DFT results

compound & space group & system & theory & remark & volume per atom [A^3/atom] & experiment \\
\hline
TiSi3O8 & R-3m & - & MACE-MPA-0 (machine-learned potential) & - & 19.0 & - \\
BaSb2 & Cmmm & - & PET-OMat-S (machine-learned potential) & - & 36.6 & BaSb2 (P21/m): volume = 35.13 Å³/atom (diffraction) \\
ZrTaNb2N4 & P2/m & under an applied pressure of 2.5 GPa & PET-OMAD-S (machine-learned potential) & - & 10.7 & - \\
Ge2SiC & Pmm2 & - & PET-MAD-S 1.6 (machine-learned potential) & doubtful: it relaxed to a cell whose proportions differ from the given one's by over 8% & 15.9 & - \\